At the DD-r2SCANH with spin-orbit coupling level, Al1 Li2 Lu1 O4 [I-42m] shows an excess of the smallest direct bandgap over the fundamental bandgap at the DD-r2SCANH level of 0.15 eV.

At the DFT (r2SCAN) level, Ge4 Os1 P4 [P1] shows a crystal density of 6.14 g/cm³, an energy above the convex hull of competing phases of 44 meV atom⁻¹ and an atomisation energy per atom of 4.35 eV per atom.

According to DFT (PBE), Cs5 Gd1 O4 [I-4] has an atomic volume of 36 Å³ per atom.

In experiments on UO3 (P21), the band gap is 2.17 eV (experimental value quoted from Idriss). According to DFT (r2SCAN), uranic oxide [Pnma] (spin-unpolarized) has a theoretical direct band gap of 2.08 eV.

At the r2SCAN+rVV10 level, Cs2InNbSe4 [C2] shows a theoretical band gap of 1.4 eV.

According to DFT (PBE), B2 Ni1 V1 [Pnma] has a bulk elastic modulus of 260 GPa.

According to DFT (r2SCAN), RbC2O4F [Pmc21] has an atomic volume of 18 Å³ per atom.

At the DFT (PBEsol) level, Al3 Fe1 O6 [R3] shows a formation energy of -2.6 eV per atom.

In the lab, FeTiO3 (R-3) shows a volume of 10.53 Å³/atom (diffraction). According to r2SCANh, perovskite iron titanium trioxide [Pnma] has an atomic volume of 10 Å³ per atom.

According to DFT (r2SCAN), As7 K4 Li3 O42 Te7 [P3] has a net spin moment of 0.0 μB/atom.

At the r2SCAN+U, with Pr³⁺ and U = 5 eV level, C1 N6 O20 Pr10 Si6 [P1] (U: 5, valence: 3) shows an electronic band gap from Hubbard-corrected r2SCAN with 4f states included of 2.75 eV.

According to DFT (r2SCAN), Co3 Ga1 Ge2 [P6/mmm] has a crystal density of 7.90 g/cm³, an energy above the convex hull of competing phases of 10 meV atom⁻¹, an atomisation energy per atom of 4.25 eV per atom and a density of states at the Fermi level of 0.34 per eV per atom.

At the DFT (PBE) level, Ag5 In1 Tm2 [R-3m] (spin-unpolarized) shows a shear modulus G of 17 GPa and a modulus of elasticity of 46 GPa.

At the r2SCAN+rVV10 level, Hg3SeS3 [P1] shows a net spin moment of 0.0 μB/atom.

At the DFT (r2SCAN) level, MgMnPd2Te2 [P-4m2] shows a crystal density of 7.14 g/cm³, an atomisation energy per atom of 3.55 eV per atom and a density of states at the Fermi level of 0.03 per eV per atom.

According to DFT (r2SCAN), Pd5CdSb [P4/mmm] has a crystal density of 10.54 g/cm³, an energy above the convex hull of competing phases of 0 meV atom⁻¹, an atomisation energy per atom of 3.85 eV per atom and a density of states at the Fermi level of 0.28 per eV per atom.

According to DFT (PBE), Pd1 Ru1 Zr2 [Fm-3m] has a shear modulus G of 30 GPa and a modulus of elasticity of 85 GPa.

According to r2SCAN+U, sodium tetrachloroferrate(III) [P2_12_12_1] has a crystal density of 2.32 g/cm³ and an energy above the convex hull of competing phases of -1 meV atom⁻¹.

Experiment gives USbSe (P4/nmm) a volume of 25.20 Å³/atom (diffraction). At the DFT (PBE) level, USbSe [P4/nmm] shows an atomic volume of 25 Å³ per atom.

At the DFT (r2SCAN) level, Rb1 Sb2 Zn1 [I4/mmm] shows a formation energy of -0.3 eV per atom.

Experimentally, NaUO3 (Pnma) has a formation enthalpy of -360 kcal/mol (298 K). At the DFT (r2SCAN) level, sodium uranate(V) [Im-3] shows a formation energy of -3.1 eV per atom.

In the lab, FeCl3 (R-3) shows a volume of 23.04 Å³/atom (diffraction). At the DFT (r2SCAN) level, iron trichloride [C2/m] shows an atomic volume of 25 Å³ per atom.

According to DFT (PBE), Al1 Br6 Cs2 Cu1 [C2] has a formation energy of -1.3 eV per atom.

According to DFT (r2SCAN), Ce6CoBi2 [P21/c] has a formation energy of -0.5 eV per atom.